{"formula": "CdCN2", "sg": "R-3m", "xc": "vdW-DF3-opt1", "cell volume per atom [Å^3/atom]": 13.0, "measured": "volume = 13.10 Å³/atom (diffraction)"}
{"formula": "HfSe2Cl2", "sg": "P-1", "xc": "r2SCAN+D3(BJ)", "remark": "doubtful", "hole effective mass (harmonic mean over directions) [m_e]": 2.364}
{"formula": "Ti2Pd", "sg": "Fmmm", "xc": "optB88-vdW", "calculated energy gap [eV]": 0.00}
{"formula": "CsRbH4N2", "sg": "Pm", "case": "+1.5% biaxial strain in the (001) plane", "xc": "PBEsol", "min. optical phonon freq. at Γ (imag. as negative) [cm⁻¹]": 32.05, "average ε_∞": 2.919, "polarization-averaged long-wavelength refractive index": 1.708}
{"formula": "indium gold bismuth antimonide In4Au4BiSb3", "sg": "P-43m", "xc": "HSE06", "cell volume per atom [Å^3/atom]": 25.5}
{"formula": "BaB2SiS6", "sg": "P1", "xc": "PET-MAD-S 1.6 (machine-learned potential)", "formation energy from the elements [eV/atom]": -1.07}
{"formula": "zirconium zinc silicide Zr2ZnSi2", "sg": "C2/c", "xc": "PET-OMat-S (machine-learned potential)", "formation energy from the elements [eV/atom]": -0.71}
{"formula": "Ba2AgO2F", "sg": "R-3m", "xc": "PET-OMAD-S (machine-learned potential)", "G_H [GPa]": 13.44, "VRH Young's modulus [GPa]": 36.96, "elastic stiffness constant C11 [GPa]": 75.41, "elastic stiffness constant C12 [GPa]": 46.91, "elastic stiffness constant C13 [GPa]": 36.16, "elastic stiffness constant C33 [GPa]": 59.99}
{"formula": "barium palladium silicide BaPdSi2", "sg": "R-3m", "xc": "PBEsol", "DOS within ~0.2 eV of E_F [states/eV per atom]": 0.368, "average Fermi velocity [10⁵ m/s]": 5.431, "G_H [GPa]": 29.37, "VRH Young's modulus [GPa]": 78.32, "elastic stiffness constant C11 [GPa]": 144.7, "elastic stiffness constant C12 [GPa]": 83.25}
{"formula": "TiMoN", "sg": "Pmn21", "xc": "PET-OMAD-S (machine-learned potential)", "min. optical phonon freq. at Γ (imag. as negative) [cm⁻¹]": 157.8}
{"formula": "Ti4MoCu3", "sg": "P4/mmm", "xc": "PBEsol", "remark": "without LO-TO splitting", "maximum zone-center phonon frequency (no LO-TO splitting) [cm⁻¹]": 281}
{"formula": "calcium aluminum tantalum oxide Ca2AlTaO6", "sg": "R-3", "xc": "PBEsol", "remark": "without LO-TO splitting", "maximum zone-center phonon frequency (no LO-TO splitting) [cm⁻¹]": 850}